DFT results

At the MACE-MPA-0 (machine-learned potential) level, Cd2YNbO6 in Cc (remark: without LO-TO splitting) shows an ω_max(Γ) of 714 cm^-1.
At the DFT (PBEsol) level, Sn2ZnMgO6 in #146 (remark: without LO-TO splitting) shows an ω_max(Γ) of 610 cm^-1.
In experiments on unstrained InCuSe2 (I-42d), the highest zone-centre phonon is 212 cm⁻¹ (unpolarised far-infrared reflectivity). At the PET-OMat-S (machine-learned potential) level, InCuSe2 in #115 (+2% isotropic strain within the (001) plane) (remark: without LO-TO splitting) shows an ω_max(Γ) of 190 cm^-1.
Experimentally, GaAgSe2 (I-42d) has a highest zone-centre phonon of 252.1 cm⁻¹ (polarised infrared spectroscopy). According to DFT (r2SCAN), chalcopyrite GaAgSe2 (remark: without LO-TO splitting) has an ω_max(Γ) of 241 cm^-1.
When unstrained ZnTe (zinc blende, F-43m) is measured, the highest zone-centre phonon is 177 cm⁻¹ (single crystal, 300 K, off-resonance Raman). According to Stillinger-Weber (force field), sphalerite ZnTe (-1.2% isotropic strain within the (001) plane) (remark: without LO-TO splitting) has an ω_max(Γ) of 283 cm^-1.
At the DFT (PBEsol) level, Y2InAlN4 in P3m1 (remark: without LO-TO splitting) shows an ω_max(Γ) of 743 cm^-1.
According to DFT (PBE), ScBiO2Te in I4mm (remark: without LO-TO splitting) has an ω_max(Γ) of 457 cm^-1.
According to PET-MAD-S 1.6 (machine-learned potential), ordered Si0.5Sn0.5 in #164 (remark: without LO-TO splitting) has an ω_max(Γ) of 410 cm^-1.
According to DFT (PBE), Al2CoRu in #225 (remark: without LO-TO splitting) has an ω_max(Γ) of 343 cm^-1.
According to DFT (LDA), SbTe4 in P4/mcc (on the lattice of NbTe4) (remark: without LO-TO splitting) has an ω_max(Γ) of 157 cm^-1.
At the DFT (PBE) level, ordered Hf0.5Zr0.5O2 in #115 (+3% uniaxial deformation along [001]) (remark: without LO-TO splitting) shows an ω_max(Γ) of 641 cm^-1.
In experiments on HfS2 (P-3m1), the highest zone-centre phonon is 337.4 cm⁻¹ (1T, single crystal, 300 K, Raman scattering). According to r²SCAN+D3(BJ), 1T-HfS2 in P-3m1 (remark: without LO-TO splitting) has an ω_max(Γ) of 339 cm^-1.